DFT results

* hexagonal B1 In2 O12 P3 (P6₃/m): DFT (PBE) volume per atom 13 Å³/atom; vs observed: volume 12.42 Å³/atom (293 K, diffraction)
* orthorhombic Ga1 S9 Sb1 Tb4 (Aea2): AM05 volume per atom 21 Å³/atom; vs observed: volume 21.94 Å³/atom (293 K, diffraction)
* orthorhombic Cd1 Ge1 Li2 S4 (Pmn2₁): DFT (PBE) volume per atom 22 Å³/atom; vs observed: volume 21.10 Å³/atom (296 K, diffraction)
* tetragonal Ag2 Gd1 (I4/mmm): hybrid DFT (HSE06) volume per atom 22 Å³/atom; vs observed: volume 21.84 Å³/atom (diffraction)